Simulation summary

formula, space group, theory, K_0 [GPa], experiment
Ag3AsSe4, I-42m, r²SCAN+rVV10, 55, -
Sr4V2O9, P-3c1, r2SCAN, 98, -
BiF3, P-3c1, r2SCAN, 123, -
SrSnSe2, Cm, r²SCAN+rVV10, 38, -
Al(OH)2Br·2H2O, C2/c, r²SCAN+rVV10, 23, -
LaGaO3, I4/mcm, r2SCAN, 192, LaGaO3 (Pnma): bulk modulus = 172 GPa (isothermal equation of state from diffraction to 2.2 GPa)
La3Mn2Sb3O14, R-3m, r²SCAN+U, 163, -
Ge3As2Se6, R-3m, r²SCAN+rVV10, 45, -